crystal  space group  case  method  remark  result  lab value
TlAg(CN)2  #123  -  r²SCAN  -  density 4.82 g/cm³; energy above competing phases 348 meV/atom; cohesive energy 4.62 eV/atom  -
Be3TaBO7  #160  -  r²SCAN  -  net magnetic moment 0.0 μB/atom  -
CoAlV2O8  #12  non-spin-polarized  r²SCAN  -  volume 9 Å³/atom  -
Ti4NiH5  I-4m2  -  r²SCAN  -  formation energy -0.5 eV/atom  -
ZnGaON  Pmn21  -  r²SCAN+rVV10  -  density 5.96 g/cm³; energy above competing phases -4 meV/atom; cohesive energy 4.28 eV/atom  -
GeBr2  #166  -  r²SCAN+D4  -  holes' least distance to the next band, among the states near their edge 1.23 eV; hole mass in the lightest direction 1.35 mₑ; hole mass in the heaviest direction 1.41 mₑ; holes' distance to the next band at their edge 1.49 eV; mean electron mass within the layers 0.30 mₑ  -
K2NiP2  #63  gap: HSE06, wavelength: 589, thickness: 500  r²SCAN+rVV10 with independent particles and HSE06's gap, where absorption reaches 1 per μm  by direct transitions alone, 0.28 eV above the indirect gap  photon energy at which absorption reaches 1 per μm 2.09 eV  -
Sn(OH)2  #43  -  r²SCAN+rVV10  -  formation energy -1.1 eV/atom  Sn(OH)2 (phase not stated): formation enthalpy = -136.2 kcal/mol, or -1.181 eV/atom (298 K)
MgC2O4  #14  -  HSE06  -  calculated least direct gap 5.45 eV; density 2.57 g/cm³; energy above competing phases 94 meV/atom  -
CoP2  #14  -  PBEsol  -  calculated least direct gap 0.52 eV  band gap = 0.34 eV (powder, temperature dependence of resistivity)
Li4MoO5  #9  -  r²SCAN+rVV10  -  density 3.92 g/cm³; energy above competing phases 13 meV/atom; cohesive energy 4.98 eV/atom  -
Rb2WS4  #62  -  r²SCAN  -  net magnetic moment 0.0 μB/atom  -
Y3TaC2H4  P-3m1  -  PET-OMAD, Reuss's bound at 300 K (on a structure that the potential relaxed and DFT didn't)  -  Reuss bulk modulus at 300 K by a learned potential 117 GPa  -
In3GaN4  #8  -  r²SCAN  -  calculated least direct gap 0.33 eV  -
ScIrZn2  #225  -  PBEsol  -  density 10.36 g/cm³; states at Fermi level 0.62 per eV per atom  -
Li6Ir7Al16  #225  -  r²SCAN  -  share of sunlight that a flat surface absorbs 41 %; plasmonic quality −ε1/ε2 at 633 nm 0.67; reflectance at 633 nm 58 %; transmittance of daylight through a film 10 nm thick 51 %; contrast of the reflectance between polarisations at 633 nm 0 points; ratio of the second-greatest to the greatest of the three principal plasma energies 1  -
BaCaGe  #62  -  r²SCAN  -  density 4.15 g/cm³; energy above competing phases -36 meV/atom; cohesive energy 3.38 eV/atom  -
Ti2Pd3AgIn2  #224  -  r²SCAN  -  share of sunlight that a flat surface absorbs 48 %; plasmonic quality −ε1/ε2 at 633 nm 0.00; reflectance at 633 nm 43 %; transmittance of daylight through a film 10 nm thick 25 %; contrast of the reflectance between polarisations at 633 nm 0 points; ratio of the second-greatest to the greatest of the three principal plasma energies 1  -
Mg2ScTaO6  #146  -  r²SCAN+rVV10  -  net magnetic moment 0.0 μB/atom  -
TlPb2InS4  #65  -  r²SCAN+rVV10  -  density 7.12 g/cm³; cohesive energy 3.60 eV/atom  -
TiGe2TeF6  #1  non-spin-polarized  r²SCAN+D4  -  density 3.86 g/cm³  -
Y2TeO6  #150  -  a calculation of effective masses (r²SCAN on HSE06's structure, without spin-orbit coupling)  -  hole mass in the lightest direction 6.10 mₑ; hole mass in the heaviest direction 8.35 mₑ; holes' distance to the next band at their edge 0.17 eV; electrons' least distance to the next band, among the states near their edge 0.17 eV; holes' least distance to the next band, among the states near their edge 0.02 eV; distance from the electrons' edge to the other spin's 0.00 eV  -
ZrO(SO4)  Cmc21  -  r²SCAN+D4  -  volume 16 Å³/atom  -
Sc3Be8P8  #164  -  PBEsol  -  phonon-limited resistivity at 300 K along the best direction 21.31 μΩ cm; ratio of the highest to the lowest resistivity by direction 7.49; phonon-limited resistivity at 77 K by Ziman's formula 2.09 μΩ cm; rise of the phonon-limited resistivity with temperature at 300 K 0.447 % per K; Drude lifetime of the electrons at 300 K 22.1 fs; plasma energy in PBEsol 2.72 eV  -